Computed values

1. FeRuS4 in P2/m, No. 10, +1.5% biaxial strain parallel to (010), zero out-of-plane strain: HSE calculated smallest direct gap 2.216 eV
2. BN, 2D sheet: WC calculated smallest direct gap 4.640 eV
3. Hf3Sn3N8 in Imm2, No. 44, lattice parameters set to Sn3Ge3N8 values: HSE06@PBE calculated smallest direct gap 3.126 eV
4. Zr2LaNaO6 in Imm2, No. 44: GGA-PBE calculated smallest direct gap 3.829 eV
5. MgCd2SeTe2 in P3m1, No. 156: GGA-PBE calculated smallest direct gap 0.524 eV
6. TaLi2PO6 in R3, No. 146: GGA-PBE calculated smallest direct gap 3.903 eV
7. Pb3ZrSn2O9 in P-3m1: PBE0 calculated smallest direct gap 4.753 eV
8. ordered Zr0.5Hf0.25Ti0.25O2 in P1, No. 1, (100) biaxial strain, ε = +1%: LDA calculated smallest direct gap 2.946 eV
9. Y2O3 in Ia-3, No. 206, lattice parameters set to In2O3 values: LDA calculated smallest direct gap 4.579 eV; vs experiment: unstrained Y2O3 (Ia-3): band gap 5.5 eV
10. SnTiPb2O6 in P4/mmm, No. 123, under 3 GPa: WC calculated smallest direct gap 1.835 eV
11. ordered GaSe0.5S0.5, 2D sheet: HSEsol calculated smallest direct gap 2.959 eV
12. BaCaTi2O6 in Pmm2, +3% uniaxial strain along [010]: HSE03 calculated smallest direct gap 3.350 eV
13. TaAlO4 in P2/c, No. 13: LDA calculated smallest direct gap 3.803 eV
14. ZrSnO4 in P-3m1, -0.75% biaxial strain in the (0001) plane: HSE06@PBE calculated smallest direct gap 3.889 eV
15. ordered Ge0.5Si0.5O2 in P6_3, No. 173, +3% [0001] uniaxial strain: HSE06@PBE calculated smallest direct gap 6.178 eV
16. MoSTe in R3m, No. 160: HSE06@PBE calculated smallest direct gap 2.047 eV
17. Mg7CaGe4 in P-43m, No. 215, lattice parameters set to CaMg7Si4 values: HSEsol calculated smallest direct gap 0.789 eV
18. Na4TeO5 in P-1, No. 2, (100) biaxial strain, ε = -1.2%: PBE0@PBE calculated smallest direct gap 4.559 eV
19. TaAlCa2O6 in P4/mmm, No. 123: HSE06@PBE calculated smallest direct gap 4.200 eV
20. ZnRb2SeSO6 in R-3m, No. 166: HSE calculated smallest direct gap 5.682 eV
21. layered hexagonal AlN, relaxed from P63/mmc: GW (G0W0 from PBE) calculated smallest direct gap 4.771 eV; vs experiment: AlN (F-43m): smallest direct gap 5.93 eV (film, spectroscopic ellipsometry)
22. ScTaO4 in Cmc21: GGA-PBE calculated smallest direct gap 3.501 eV
23. TaLaSr2O6 in Pmm2, No. 25, under 2 GPa: mBJ calculated smallest direct gap 4.340 eV
24. cubic perovskite SnPbO3, under 9 GPa: MS2 calculated smallest direct gap 3.089 eV; vs experiment: SnPbO3 (Fd-3m) at ambient pressure: band gap 2.8 eV (powder, UV-vis diffuse reflectance)